Calculated properties

## ZnSnO2 [I4mm]
LDA+U results
calculated smallest direct gap: 1.212 eV

## GeBiGaSe4 [I-4m2]
optB88-vdW results
formation energy per atom: -0.21 eV per atom

## LaGeAlTiO6 [F-43m]
GGA-PBE results
electron effective mass: 0.44 m₀

## Pd4Se3S5 [R3], -0.8% biaxial strain in the (0001) plane
GGA-PBE results
calculated E_gap: 0.00 eV

## W3MoSi8 [C2/m], -0.75% uniaxial deformation along [010]
GGA-PBE results
mean density of states in a window of roughly ±0.4 eV centred on EF: 0.131 states/eV per atom

## WMo3S8 [Cmcm]
rev-vdW-DF2 results
electron effective mass: 0.69 m₀

## NaMnAs [P4/nmm], ε_biax = -1.2% in the (110) plane
TASK results
electron effective mass: 1.63 m₀

## SrAl2TiO6 [Imm2], ε_biax = -2% in the (010) plane
MACE-MPA-0 (machine-learned potential) results
energy difference ΔE with respect to the unstrained lattice: 8.587 meV atom⁻¹
direction-averaged in-plane stress σip (positive for tension): -6.734 GPa

## Zn2PBr [P-6m2]
GGA-PBEsol results
formation energy per atom: -0.11 eV per atom

## rock-salt scandium(III) nitride [Fm-3m]
GGA-PBEsol results
V/N: 11.2 Å3/atom
experiment: volume 11.39 Å³/atom (diffraction)

## HfZr2NbN4 [Cmmm], ε_biax = +0.75% in the (001) plane
GGA-PBEsol results
mean density of states in a window of roughly ±0.2 eV centred on EF: 0.364 states/eV per atom
energy difference ΔE with respect to the unstrained lattice: 2.022 meV atom⁻¹
direction-averaged in-plane stress σip (positive for tension): 4.045 GPa

## Pt2Al [P6_3/mmc]
GGA-PBEsol results
mean density of states in a window of roughly ±0.2 eV centred on EF: 0.341 states/eV per atom

## HfZr3O8 [P-4m2], +1.2% uniaxial deformation along [001]
PET-OMat-S (machine-learned potential) results
V/N: 11.6 Å3/atom

## SnGeSb4S8 [Cm], lattice parameters set to SnGeSb4Se8 values
GGA-PBEsol results
mean nearest-neighbour distance: 2.495 Å
average S-site bond length (first coordination sphere): 2.789 Å

## fluorite-type nickel disilicide, at 3 gigapascals
PET-MAD-S 1.6 (machine-learned potential) results
V/N: 12.7 Å3/atom
experiment: NiSi2 (Fm-3m) at ambient pressure: volume 13.17 Å³/atom (diffraction)

## WGeSi [Cmcm]
SCAN results
remark: doubtful
mean density of states in a window of roughly ±0.2 eV centred on EF: 0.091 states/eV per atom